{"compound": "PbGd15O24", "space_group": "P1", "method": "DFT-r2SCAN", "ρ_calc [g/cc]": 7.75, "formation energy with respect to competing phases [meV atom⁻¹]": 14}
{"compound": "MgCd3GeS6(201) surface", "space_group": "Cc", "method": "DFT-r2SCAN", "surface energy [J/m^2]": 0.5}
{"compound": "Sc3ZnN", "space_group": "Pm-3m", "method": "DFT-r2SCAN", "V/N [Å³/atom]": 17}
{"compound": "RbCuHfS3", "space_group": "Cmcm", "method": "DFT-r2SCAN", "V/N [Å³/atom]": 22}
{"compound": "WTeO6", "space_group": "R-3", "method": "DFT-HSE06", "calculated E_gap [eV]": 3.4}
{"compound": "TlYSe2", "space_group": "R-3m", "method": "HSE06+D3", "magnetization M [Bohr magnetons per atom]": 0.0}
{"compound": "strontium dinitrate (Sr(NO3)2)", "space_group": "Pa-3", "method": "DFT-PBEsol", "magnetization M [Bohr magnetons per atom]": 0.0}
{"compound": "Ni8Pt8B(111) surface", "space_group": "I4/mmm", "system": "slab: large", "method": "DFT-r2SCAN", "ΔE_ads(H2O) at the r²SCAN level [eV]": -0.66, "ΔE_ads(NH3) at the r²SCAN level [eV]": -1.45, "adsorption energy of H2O relative to that of NH3 at the r²SCAN level [eV]": 0.79}
{"compound": "Y2NiAl8", "space_group": "P4/mmm", "method": "DFT-r2SCAN", "E_form [eV per atom]": -0.5}
{"compound": "Y2NiRhAs2", "space_group": "Pmc2_1", "method": "DFT-r2SCAN", "E_form [eV per atom]": -1.2}
{"compound": "Ni2Cu2Zn3Sn(01-18) surface", "space_group": "R-3m", "method": "RPBE", "ΔE_H (RPBE) [eV]": -0.17}
{"compound": "LiBiS2", "space_group": "Fd-3m", "method": "DD-RSH-CAM with spin-orbit coupling", "calculated smallest vertical gap relative to the band gap E_g, both from DD-RSH-CAM [eV]": 0.29}
{"compound": "Nd3AlBr3", "space_group": "Pm-3m", "method": "r2SCAN+rVV10", "ρ_calc [g/cc]": 5.39, "formation energy with respect to competing phases [meV atom⁻¹]": -8, "D(E_F) [per eV per atom]": 0.17}
{"compound": "NaRhSn", "space_group": "Pnma", "method": "DFT-r2SCAN", "incompressibility [GPa]": 74}
{"compound": "Os3IrAl5Si", "space_group": "P4mm", "method": "DFT-PBEsol", "V/N [Å³/atom]": 13}
{"compound": "AgCuSnTe3", "space_group": "P2_1/m", "method": "r2SCAN+rVV10", "V/N [Å³/atom]": 26}
{"compound": "LuBiO2", "space_group": "R-3m", "method": "DFT-r2SCAN", "E_form [eV per atom]": -2.6}
{"compound": "barium bismuth oxide (BaBiO3)", "space_group": "Pnma", "method": "DFT-PBEsol", "ρ_calc [g/cc]": 7.70, "formation energy with respect to competing phases [meV atom⁻¹]": 60, "experiment": "BaBiO3 (orthorhombic): density = 7.88 g/cm³"}
{"compound": "Ge2As2O7", "space_group": "P-1", "method": "DFT-HSE06", "calculated E_gap [eV]": 5.2}
{"compound": "LiCuVO4", "space_group": "Imma", "method": "r2SCAN+U", "incompressibility [GPa]": 103}
{"compound": "Li2Be7Nb2O11", "space_group": "R3m", "method": "DFT-r2SCAN", "incompressibility [GPa]": 195}
{"compound": "K2Th2As3", "space_group": "R-3m", "method": "rev-vdW-DF2", "V/N [Å³/atom]": 35}
{"compound": "Sr23SiO24", "space_group": "Cm", "method": "DFT-r2SCAN", "ρ_calc [g/cc]": 4.88, "formation energy with respect to competing phases [meV atom⁻¹]": 76, "E_coh [eV per atom]": 5.27}
{"compound": "Nb3Co3CuInSn2", "space_group": "Imm2", "method": "DFT-r2SCAN", "V/N [Å³/atom]": 16}
{"compound": "Dy2NiGe6", "space_group": "Cmce", "method": "DFT-r2SCAN", "incompressibility [GPa]": 99}
{"compound": "Pt6CuGa", "space_group": "Fm-3m", "system": "(111) surface", "method": "the study of adsorption in the RPA (on RPBE's orbitals and structures)", "RPA energy of atop CO relative to its most stable non-atop site [eV]": -0.08, "RPA site energy difference for adsorbed H (atop minus most favorable other site) [eV]": 0.07}
{"compound": "Na4Pt7Ga6", "space_group": "Im-3m", "system": "face: (1 0 0)", "method": "DFT-r2SCAN", "surface energy γ of the (100) face with its energetically favored termination [J/m^2]": 0.42, "(100) work function for the energetically most favorable termination [eV]": 2.11}
{"compound": "Ca4TiN4(1-12) surface", "space_group": "P-1", "method": "DFT-r2SCAN", "surface energy [J/m^2]": 1.2}
{"compound": "1T-Li2NiO2", "method": "r2SCAN+U", "V/N [Å³/atom]": 8, "experiment": "Li2NiO2 (Immm): volume = 9.39 Å³/atom (diffraction)"}
{"compound": "LaPdAsO(001) surface", "space_group": "P4/nmm", "system": "sites: 1", "method": "RPA, on RPBE's structures", "adsorption energy of CO in the random phase approximation [eV]": -0.40}
{"compound": "yttrium sulfofluoride (YSF)", "space_group": "P2_13", "method": "DFT-r2SCAN", "surface energy weighted by Wulff facet area fractions [J/m^2]": 0.78, "flatness of the equilibrium crystal shape": 1, "elongation of the equilibrium crystal shape": 1, "sphericity of the equilibrium crystal shape": 0.93, "E_f of a 5 nm nanoparticle [eV per atom]": -3.207}
{"compound": "Tl3GaTe4(110) surface", "space_group": "I-42m", "method": "r2SCAN+rVV10", "surface energy [J/m^2]": 0.3}